Calculated properties

When the (010) surface of SrInClBr2 [P21/m] (7.1 Å film) is calculated with PBEsol, the calculated band gap Eg is 3.29 eV. When a Re-on-Cu substitution in copper(I) tetracyanoborate (CuBC₄N₄) [P4̄3m] (1 in 4) is calculated with PBEsol+SOC, the total spin moment per cell is 2.097 Bohr magnetons, the highest spin moment of any atom is 0.942 Bohr magnetons and the largest orbital moment magnitude on any atom is 0.378 Bohr magnetons. We ran r2SCAN on CaAuAs [P6̄m2] and found that its average volume per atom is 22.7 A^3/atom. When a Pt-on-Ag substitution (site 3 of 4) in Pd₃Ag₇ [P1̄] (1 in 21) is calculated with r2SCAN-L, the mean density of states in a window of roughly ±0.4 eV centred on EF is 0.308 states/eV per atom. We ran PBEsol on the (100) surface of Fr2SnI4 [I4/mmm] (12.3 Å film) and found that its calculated band gap Eg is 1.30 eV. We ran HSE12s on Ag substituting for Cu in TiNb3Co7Cu [R3m] (1 in 4) and found that its mean density of states in a window of roughly ±0.4 eV centred on EF is 0.535 states/eV per atom. When Ag substituting for W in WPt2 [Immm] (1 in 9) is calculated with r2SCAN+rVV10 (remark: doubtful), the substitutional energy is 1.74 eV. Experimentally, Mg3Bi2 (P-3m1) has a shear modulus of 13.4 GPa (resonant ultrasound spectroscopy) and a Young's modulus of 36 GPa (by resonant ultrasound spectroscopy). When magnesium bismuthide (Mg₃Bi₂) [R3̄c] is calculated with PBEsol, the arithmetic mean of the Voigt and Reuss shear moduli is 13.68 GPa, the VRH-averaged elastic modulus E is 36.44 GPa, the C11 is 68.54 GPa, the C12 is 36.46 GPa, the C13 is 16.01 GPa and the C33 is 57.14 GPa. When a neutral Cu vacancy in NiAgCu2 [I4/mmm] (32-atom cell, from the pure elements) is calculated with r2SCAN+rVV10, the E_f is 1.17 eV. When Hf₃Sc₃Rh₄In₆ [Amm2] is calculated with r2SCAN, the average volume per atom is 19.6 A^3/atom. We ran HSE03 on the (110) surface of RbLiZnO2 [C2/m] (12.7 Å film) (remark: doubtful: it includes the strain energy of another functional's geometry) and found that its γ_surf is 0.79 J/m2. When westerveldite (iron arsenide) is calculated with BEEF-vdW (remark: not the ground state), the net magnetization is 0.25 μ_B/atom. When HgZn₃S₃Se (112̄0) [R3m] (3.9 Å film) is calculated with HISS, the valence band maximum below the vacuum level is 6.86 eV. We ran HSEsol on a slab model of the (001) surface of Ba₃Ag₂Sn₂ (about 8 Å thick (on the ordered crystal's own axes), with In for the outermost Sn) and found that its mean density of states in a window of roughly ±0.2 eV centred on EF is 0.888 states/eV per atom. We ran vdW-DF-cx on a Mn-on-Pt substitution in platinum pernitride (PtN₂) [Pa3̄] (1 in 16) and found that its total spin moment per cell is 3 Bohr magnetons and its highest spin moment of any atom is 2.945 Bohr magnetons. We ran r2SCAN+SOC on the (110) surface of TaRhAl2 [P4/mmm] (16.5 Å film) and found that its γ_surf is 2.18 J/m2. When Ag₃PTe₄ (1 0 0) [Pmn2₁] (8.7 Å film) is calculated with GAM (remark: doubtful: it includes the strain energy of another functional's geometry), the γ_surf is 0.14 J/m2. We ran HSE06 on Ge₆SiC (0 1 0) [Cm] (3.8 Å film) and found that its calculated band gap Eg is 1.09 eV. When Co substituting for Ta in M-type LuTaO4 [C2/c] (1 in 4) is calculated with AK13, the total spin moment per cell is 2 Bohr magnetons and the highest spin moment of any atom is 1.065 Bohr magnetons. We ran OFR2 on a Sn-on-Se substitution in tiemannite (mercury selenide) (12.5% Sn) and found that its calculated occupied-unoccupied gap is 0.000 eV. When PdAu₄In (1 0 0) [C2/m] (13.0 Å film) is calculated with PBEsol, the WF is 4.90 eV. We ran TASK on MgSnBi₂ [I4̄2d] and found that its calculated occupied-unoccupied gap is 0.170 eV. We ran r2SCAN on Au2Ag3Pd5Sn2 [Cm] and found that its mean density of states in a window of roughly ±0.4 eV centred on EF is 0.335 states/eV per atom. When BeAg2SnTe2S2 [C2] is calculated with PBEsol, the ΔHf is -0.27 eV/atom. When CaLa₂RhS₂O₄ [P1̄] is calculated with SevenNet-0 (machine-learned potential), the ΔHf is -2.16 eV/atom. We ran r2SCAN on a neutral Zr vacancy (next to 1 C and 5 N) in Zr5NbCN5 [P4/mmm] (48-atom cell) and found that its average outward breathing displacement of the defect's nearest neighbours is 0.106 Å and its maximum host-atom displacement is 0.134 Å. When an I-on-Te substitution in stannite Cu₂HgSnTe₄ (1 in 16) is calculated with r2SCAN, the unit-cell edge length a is 6.282 Å, the cell parameter along the c axis is 12.45 Å, the average distance from the impurity site to the 4 nearest atoms is 2.949 Å and the change in cell volume per atom is 1.427 %. When ZrPdAg [P63/mmc] is calculated with HSE12s, the mean density of states in a window of roughly ±0.2 eV centred on EF is 0.603 states/eV per atom. When a Nb-on-Ti substitution in Ti₂Rh [I4/mmm] (10% Nb) is calculated with r2SCAN, the unit-cell edge length a is 3.059 Å, the cell parameter along the c axis is 9.851 Å, the average distance from the impurity site to the 14 nearest atoms is 2.911 Å and the change in cell volume per atom is 1.052 %. We ran DD-RSH-CAM on a P-on-Zn substitution in gahnite (zinc aluminate) (1 in 8) and found that its calculated largest spacing between adjacent energy levels near the Fermi level is 4.471 eV, its calculated occupied-unoccupied gap is 4.471 eV, its total spin moment per cell is 1 Bohr magnetons and its highest spin moment of any atom is 0.396 Bohr magnetons. We ran HSE06 on V₅Al (1 0 0) [Cmmm] (4.3 Å film) and found that its mean density of states in a window of roughly ±0.2 eV centred on EF is 0.717 states/eV per atom. We ran r2SCAN on Sr4RuGaO8 [Cmmm] (remark: not the ground state) and found that its unit-cell edge length a is 5.528 Å, its lattice constant b is 12.47 Å and its cell parameter along the c axis is 5.527 Å.